Calculated properties

formula	space group	case	measured	theory	remark	highest zone-center phonon [cm-1]
rock-salt NbC	Fm-3m	+1.6% biaxial strain in the (111) plane, other dimensions held	unstrained NbC (Fm-3m): zone-centre TO phonon 17 THz (zone-centre optical mode, TO and LO not distinguished)	r2SCAN meta-GGA	without LO-TO splitting	480
MoNbSi	P3m1	-	-	r2SCAN meta-GGA	without LO-TO splitting	428
Al₃Co	#123	-	-	DFT (PBEsol)	without LO-TO splitting	319
Al₂HgS₄	#82	-	-	DFT (PBEsol)	without LO-TO splitting	450
TaP	I41md	at 2 GPa	TaP (I41md) at ambient pressure: highest zone-centre phonon 411 cm⁻¹ (single crystal, Raman at room temperature)	DFT (PBEsol)	without LO-TO splitting	414
Mg₂SrSb₂	#164	-2% equibiaxial strain in (0001)	-	DFT (PBEsol)	without LO-TO splitting	249
Ga2AlSb3	I-4m2	-	-	DFT (PBEsol)	without LO-TO splitting	328
rock-salt PbTe	#225	-	highest zone-centre phonon 31.46 cm⁻¹ (rocksalt, 296 K, inelastic neutron scattering)	DFT (PBEsol)	without LO-TO splitting	44
NaHF₂	#140	-	NaHF2 (R-3m): highest zone-centre phonon 1500 cm⁻¹ (A2u, HF2 asymmetric stretch, broad band, vibrational and neutron spectroscopy)	PET-OMAD-S (machine-learned potential)	without LO-TO splitting	1660
WSiAs	P4/nmm	-	-	PET-MAD-S 1.6 (machine-learned potential)	without LO-TO splitting	480
AlRu₂Mo	#225	-	-	DFT (PBEsol)	without LO-TO splitting	319
WC-type HfS	P-6m2	-	-	DFT (PBEsol)	without LO-TO splitting	324